Simulation summary

When trigonal Rh-Cu-Al compound RhCuAl₂ in P3m1 is calculated with DFT (PBE), the calculated band gap is 0.00 eV. When unstrained NiAs (NiAs type, P63/mmc) is measured, a = 3.61, c = 5.03 Å (composition may deviate from nominal) and the density is 7.77 g/cm³ (X-ray density). We ran DFT (PBEsol) on niccolite (NiAs) (+1.5% uniaxial strain along [0001]) and found that its lattice constant a is 3.582 Å, its lattice constant c is 5.016 Å, its density is 7.961 g/cm³, its mean distance to the nearest neighbour is 2.419 Å, its shortest distance from Ni to its first shell of neighbours is 2.419 Å and its longest distance from Ni to its first shell of neighbours is 2.508 Å. Experiment gives unstrained AlAs (F-43m) a volume of 22.67 Å³/atom (diffraction). We ran PET-OMAD-S (machine-learned potential) on AlAs (aluminum arsenide) (-3.6% uniaxial strain along [110]) and found that its volume is 22.5 Å³/atom. We ran DFT (PBEsol) on hexagonal LaS (lanthanum sulfide) in P6₃/mmc and found that its mean Fermi velocity is 3.752 10⁵ m/s. We ran PBE+D4 on zinc-blende CdS in F-43m (+2.4% uniaxial strain along [111]) and found that its energy relative to the unstrained cell is 2.941 meV/atom and its uniaxial stress, positive in tension is 1.582 GPa. In experiments on CaSi2 (P-3m1), the volume is 22.25 Å³/atom (diffraction). When CaSi2 in I41/amd is calculated with vdW-DF-C09, the volume is 20.3 Å³/atom. In the lab, Zr0.5Nb0.5C (alloy, Fm-3m) shows a resistivity of 68 μΩ cm (before irradiation). When tetragonal ZrNbC₂ (zirconium niobium carbide) in P4/mmm (1 + 1 superlattice) is calculated with DFT (PBEsol), the resistivity from phonons at 300 K (in the basal plane) is 23.32 μΩ cm, the resistivity from phonons at 300 K (along c) is 16.43 μΩ cm, the electron-phonon coupling constant λ is 0.632 and the electrons' mean free path at 300 K is 5.506 nm. Measurements on LaH2 (Fm-3m) find a volume of 15.09 Å³/atom (diffraction). When cubic LaH₂ is calculated with DFT (r2SCAN), the volume is 15.2 Å³/atom.